According to DFT (PBEsol), ZnGeAs2 (space group Pna21) has a calculated band gap of 0.23 eV. As measured, ZnGeAs2 (chalcopyrite, I-42d) has a band gap of 1.15 eV (at Γ).
At the PBEsol+SOC level, ordered Sn₀.₅Ge₀.₅Se₂ (space group C2) shows a calculated band gap of 1.42 eV.
According to hybrid DFT (HSE06), FeIr₃ (space group P2/m) has a calculated band gap of 0.00 eV.
At the GW (G0W0 from HSE06) level, Zn2HgSTe2 (space group Imm2) shows a calculated band gap of 1.39 eV.
According to hybrid DFT (HSE06), BeHg₃S₃Te (space group R3m) (uniaxial strain ∥ [11̄00]: -2.4%) has a calculated band gap of 1.18 eV.
At the HSE12 level, Pb₂SSnTe₂ (space group Imm2) shows a calculated band gap of 0.67 eV.
According to MN15, HgS₂Se₂Zn₃ (space group R3m) has a calculated band gap of 3.10 eV.
According to DFT (r2SCAN), CoNi₃Si₈ (space group Pm3̄m) has a calculated band gap of 0.00 eV.
According to DFT (r2SCAN), NaRa2O6Br (space group Fm-3m) (-1% biaxial strain in the (001) plane) has a calculated band gap of 1.34 eV.
According to DFT (r2SCAN), AgRh₅ (space group P4/mmm) (under 4 GPa pressure) has a calculated band gap of 0.00 eV.
According to evGW@r²SCAN, silicon carbide (space group P4₂/mnm) (-3% strain along [100], no Poisson relaxation) has a calculated band gap of 3.22 eV. In experiments on unstrained SiC (4H, P63mc), the band gap is 3.23 eV (300 K).
At the r²SCAN+D3(BJ) level, Bi₄Sb₂Se₃ (space group P3̄m1) (keeping the Bi₄As₂Se₃ lattice) shows a calculated band gap of 0.57 eV.
At the LDA (VWN) level, GaInN₃Sc (space group P3m1) (uniaxial strain ∥ [0001]: +1.5%) shows a calculated band gap of 1.32 eV.
According to TASK, MgCdSe2 (space group P-4m2) (-1.5% biaxial strain in the (100) plane) has a calculated band gap of 2.96 eV.
At the AM05 level, Mg2Ga3AlO8 (space group R3m) (-2.25% biaxial strain in the (0001) plane, other dimensions held) shows a calculated band gap of 3.60 eV.
At the DFT (PBEsol) level, Al₂CuTa₃ (space group Pm) shows a calculated band gap of 0.00 eV.
At the AM05 level, AgSc (space group Cmcm) shows a calculated band gap of 0.00 eV.
According to hybrid DFT (HSE06), paramontroseite VO2 (space group Pnma) (+2% biaxial strain in the (001) plane) (remark: doubtful) has a calculated band gap of 1.19 eV. As measured, unstrained VO2 (monoclinic, P21/c) has a band gap of 0.7 eV (low-temperature semiconducting phase).
At the r²SCAN+SOC level, Ta8AlGaGe2 (space group P422) (+1.2% biaxial strain in the (001) plane) shows a calculated band gap of 0.00 eV.
According to PBEsol+D3(BJ), Al2B3N5 (space group I-4m2) (at 10 GPa) has a calculated band gap of 2.33 eV.
At the hybrid DFT (HSE06) level, GaIn₃P₂Sb₂ (space group Cm) shows a calculated band gap of 0.33 eV.
According to optB86b-vdW, AgSb₂Ti₆ (space group P6̄2m) has a calculated band gap of 0.00 eV.
At the hybrid DFT (HSE06) level, Ge₂Si (space group P3̄m1) shows a calculated band gap of 0.99 eV.
At the DD-r²SCANH level, MgCN2 (space group R-3m) shows a calculated band gap of 6.56 eV.
At the rMS-RPBEl level, Pd2Zn3 (space group R-3m) shows a calculated band gap of 0.00 eV.
According to QSGW, zinc-blende BeS (space group F-43m) (+1% biaxial strain in the (110) plane) has a calculated band gap of 4.96 eV. In the lab, unstrained BeS (F-43m) shows a band gap of 5.5 eV.
According to hybrid DFT (HSE06), NiSi₄Ti (space group P4/mmm) ((100) in-plane biaxial strain of -1.6%) has a calculated band gap of 0.00 eV.
At the hybrid DFT (HSE06) level, BaNi₃ (space group R3̄m) (uniaxial strain ∥ [0001]: -2%) shows a calculated band gap of 0.00 eV.
According to evGW0@r²SCAN, AgRhS₄Sn (space group Imma) has a calculated band gap of 1.60 eV.
According to hybrid DFT (HSE06), magnesium gallium selenide (space group I4̄) (keeping the MgAl₂Se₄ lattice) has a calculated band gap of 2.92 eV. Experiment gives unstrained MgGa2Se4 (defect chalcopyrite-like, tetragonal, I-4) a band gap of 2.96 eV (powder, 300 K, UV-Vis-NIR diffuse reflectance).
At the M08-SO level, AlInS₃ (space group R3m) ((0001) in-plane biaxial strain of +1.5%) shows a calculated band gap of 4.97 eV.
At the hybrid DFT (HSE06) level, Li₂SSe₅V₂ (space group P1) shows a calculated band gap of 1.48 eV.